LuVO₃ perovskite was studied in r2SCAN+DMFT on the frontier bands at 600 K, where its instantaneous local moment along one axis by DMFT on the frontier bands equals 1.99 μB.
NaGeSbO₅ (C2/c, #15) was studied in HSE06 hybrid DFT, where its calculated least direct gap equals 4.23 eV.
Within AMSET (on r2SCAN's bands), Ba2OBr2 (Ibam) is found to have a mobility of electrons in the cell of 9.4 cm²/(V s) and a mobility of holes in the cell of 0.6 cm²/(V s).
CrVSe₂Cl₂ (Pmm2, #25) was studied in r2SCAN+rVV10 (remark: the magnetic order is undecided), where its net magnetic moment equals 0.83 μB/atom.
Sr₂GaIrO₆ (C2/m, #12) was studied in r2SCAN meta-GGA (remark: the magnetic order is undecided), where its net magnetic moment equals 0.00 μB/atom.
Within r2SCAN+rVV10, a (110)-oriented double perovskite cesium sodium yttrium chloride surface is found to have a surface energy of 0.31 J/m2.
Within HSE06 hybrid DFT, Ba₃P₆O₆N₈ (P-3, #147) is found to have a calculated least direct gap of 6.13 eV.
Within PBEsol+DMFT at 600 K with a fixed double counting, Co₄Ga₃Ge (Im-3m, #229) (double counting: fixed, bands: pbesol, kelvin: 600) is found to have a magnetic ions' share of the states at the poorer edge of the gap by DMFT, taken as 0 if there is no gap or a wide band sets it of 0.00 %.
Within AFQMC on cohesion (with the RPA's size correction), lithium calcium germanate (I-42m, #121) is found to have a cohesive energy by AFQMC of 5.01 eV per atom and a share of the cohesive energy that comes from correlation of 34.8 %.
Mn₂Pd₄InSb (R-3m, #166) was studied in r2SCAN meta-GGA, where its volume equals 16.4 Å³/atom.
ZrTi₂S (Cmcm, #63) was studied in DFT (PBEsol), where its volume equals 15.8 Å³/atom.
Gd₃(BO₃)S₃ (P-1, #2) was studied in r2SCAN meta-GGA, where its density equals 6.14 g/cm³, its energy above competing phases equals 0 meV/atom and its cohesive energy equals 6.40 eV/atom.
Within r2SCAN meta-GGA, Bi2O3 (P-421c) is found to have a density of 8.91 g/cm³, an energy above competing phases of 8 meV/atom and a cohesive energy of 3.89 eV/atom. When it is measured, the density is 9.14 g/cm³ (β, tetragonal). When Bi2O3 (P21/c) is measured, the cohesive energy is 3.5977 eV per atom (298 K, enthalpy of atomisation at 298.15 K).
Within r2SCAN+rVV10, MgZn3Te4 (I-42m) is found to have a formation energy of -0.64 eV/atom.
Ba2GdCu3O6 (P4/mmm) was studied in r2SCAN+U, where its formation energy equals -2.17 eV/atom.
Li₈Ti₄O₁₁ (P1, #1) was studied in r2SCAN meta-GGA, where its density equals 3.31 g/cm³, its energy above competing phases equals 36 meV/atom and its cohesive energy equals 5.45 eV/atom.
Within G0W0 from r2SCAN, before the exciton, hafnium silicate (I4₁/amd, #141) is found to have a calculated band gap by G0W0, before the exciton of 8.22 eV.
Within r2SCAN meta-GGA, ilmenite zinc metastannate is found to have a shear modulus of 48 GPa and a Young's modulus of 131 GPa.
Within r2SCAN meta-GGA, KNa₂BO₃ (Pmmn, #59) is found to have a bulk modulus of 54 GPa.
Within r2SCAN+U, Li2MnGeO4 (Pmn21) is found to have a gain of the lowest order found, collinear or not, over the try's own of 0.0 meV per magnetic atom, a gain of a non-collinear order with the crystal held of 0.0 meV per magnetic atom, a gain of a non-collinear order over the lowest collinear one of 0.0 meV per magnetic atom, a gain of a non-coplanar order over the lowest flat or collinear one of 0.0 meV per magnetic atom, a lead of the lowest order, collinear or not, over parallel spins of 4 meV per magnetic atom and a magnetisation with spins free to turn of 0.00 T.
Within HSE06 hybrid DFT, CuCd2InSe4 (I-42m) is found to have a calculated band gap of 1.04 eV. In experiments on CuCd2InSe4 (alloy, F-43m), the band gap is 1.05 eV.
Within DFT (PBEsol), V6W3Mo (P21/m) is found to have a volume of 13.9 Å³/atom.
Within r2SCAN meta-GGA, a (201)-oriented ReNi surface (P4/mmm, #123) (no spin) is found to have a work function of 4.97 eV.
BaNiH₃ (P6₃/mmc, #194) was studied in r2SCAN meta-GGA (remark: the crystal is unstable), where its energy to give off H2 equals 0.34 eV per molecule.